Simulation summary

r2SCAN+D3(BJ) gives WHfS2Te2 (P-3m1) a formation energy of -0.66 eV per atom.

rev-vdW-DF2 gives orthorhombic WNbRe2Te8 (Imm2) (remark: doubtful: the average over energy may be far from the value at the Fermi level itself, and can even change the other way) a density of states within about 0.4 eV of the Fermi level of 0.609 states/eV per atom.

r²SCAN gives brookite (TiO2) (under +1.12% shear between [001] and [010]) a mean distance to the nearest neighbour of 1.890 Å, a shortest distance from Ti to its first shell of neighbours of 1.872 Å and a longest distance from Ti to its first shell of neighbours of 2.069 Å.

CHGNet 0.3.0 (machine-learned potential) predicts that U4Ir4TlIn (P4/m) (+1.5% biaxial strain in the (001) plane) has a volume of 21.4 Å³ per atom.

r²SCAN predicts that tetragonal Ni3Au2Zn3 (P-4m2) has a lattice constant a of 3.752 Å, a lattice constant c of 7.527 Å, a density of 12.00 g/cm³, a mean distance to the nearest neighbour of 2.624 Å, a shortest distance from Au to its first shell of neighbours of 2.612 Å and a longest distance from Au to its first shell of neighbours of 2.703 Å.

WC gives tetragonal Cr8Al (I4/mmm) (+1% strain applied along the [001] axis) a density of states within about 0.2 eV of the Fermi level of 0.741 states/eV per atom.

GAM gives tetragonal SrLaCu2Ge12 (I4/mmm) (biaxially strained by +1% in the (100) plane, cell otherwise fixed) a density of states within about 0.4 eV of the Fermi level of 0.443 states/eV per atom.

HSE06 gives monoclinic Li3MgIr4Zn4 (Cm) a calculated band gap of 0.00 eV.

PBEsol gives ilmenite-type MgGeO3 (-0.5% strain applied along the [0001] axis) a volume of 9.7 Å³ per atom. Experimentally, unstrained MgGeO3 (R-3) has a volume of 9.67 Å³/atom (diffraction).

GW (G0W0 from PBE) predicts that monoclinic ordered Sn0.25Ge0.75O2 (C2/m) (-1% strain applied along the [100] axis) has a calculated band gap of 3.22 eV.

PBEsol+D3(BJ) gives matlockite-type BiOBr (biaxially strained by -4.5% in the (001) plane, cell otherwise fixed) an electron effective mass of 0.37 electron masses.

PET-OMat-S (machine-learned potential) gives Ti5Tl3 (Cmmm) a volume of 19.3 Å³ per atom.

PBEsol predicts that hexagonal LiNbTe2 (P6_3/mmc) has a bulk modulus of 56 GPa.

r²SCAN gives tetragonal Ca2MgNi4Sn3 (P-4m2) a volume of 19.5 Å³ per atom.

r²SCAN gives B19 MoRh (Pmma) (+2% biaxial strain in the (100) plane) a longest distance from Mo to its first shell of neighbours of 2.847 Å and a strain normal to the (100) plane of -1.344 %.

HSE06 gives Si3GeC4 (Amm2) (at 3 GPa) a lattice constant a of 3.095 Å, a lattice constant b of 7.461 Å, a lattice constant c of 7.595 Å, a density of 3.881 g/cm³, a mean distance to the nearest neighbour of 1.867 Å and a shortest distance from C to its first shell of neighbours of 1.856 Å.

r2SCAN+rVV10 predicts that trigonal FeSn2C6P6 (P-31m) has an electron effective mass of 0.39 electron masses.

WC gives trigonal Bi2Se3 (P31c) a calculated band gap of 0.68 eV. In experiments on Bi2Se3 (tetradymite, R-3m), the band gap is 0.27 eV (298 K).

r²SCAN gives rhombohedral Pb3Cu2SSe4 (R3m) a volume of 22.9 Å³ per atom.

HSE06 predicts that rhombohedral GeAs2Te4 (R-3m) (+2% strain applied along the [11-20] axis) has a calculated band gap of 0.26 eV.

PBEsol+D3 gives MgHg2ZnTe4 (R3m) (R3m order with 10% unlike pairs) (remark: doubtful: it includes the strain energy of another functional's geometry) an energy relative to the R3m order with 40% unlike pairs of -4.607 meV/atom.

LDA predicts that triclinic C8H26Al2N4 (P-1) (4.5 GPa) has an electron effective mass of 1.40 electron masses.

r2SCAN+SOC gives orthorhombic BaIrO2 (Cmcm) a calculated band gap of 0.00 eV.

OFR2 gives cubic Li3Sn (Fm-3m) a volume of 17.3 Å³ per atom.

r²SCAN predicts that monoclinic Cu2GaAlTe2Se2 (C2) has a mean distance from the Te site to its 4 nearest neighbours of 2.583 Å.

r²SCAN gives hexagonal Y3NiLiCuAl3 (P-62c) (biaxially strained by +2.4% in the (0001) plane, cell otherwise fixed) a density of states within about 0.4 eV of the Fermi level of 0.733 states/eV per atom, an energy relative to the unstrained cell of 10.91 meV/atom and a mean in-plane stress, positive in tension of 3.490 GPa.

r²SCAN predicts that FeB-type MnB (Pnma) (+1.5% strain applied along the [010] axis) has a density of states within about 0.2 eV of the Fermi level of 0.207 states/eV per atom, a spin polarisation near the Fermi level of -1.81 % and a largest spin moment on one atom of 2.165 μB.

HSE12 gives rhombohedral SnPbAs2 (R3m) (under +2.4% shear between [11-20] and [1-100]) a density of states within about 0.2 eV of the Fermi level of 0.356 states/eV per atom and a mean Fermi velocity of 8.723 10⁵ m/s.

PET-OMat-S (machine-learned potential) predicts that monoclinic Al3In2P2Sb3 (Cm) has a lowest optical phonon at the zone centre (negative if imaginary) of 56.64 cm⁻¹.

r²SCAN predicts that tetragonal La5AgS8 (I-4) has a calculated band gap of 1.86 eV.

r2SCAN+rVV10 gives Fe7Ni2 (P-31m) a volume of 11.6 Å³ per atom.

GLLB-SC predicts that tetragonal WOBr4 (I4) (-1.5% (001) biaxial strain) has a calculated smallest direct gap of 1.800 eV.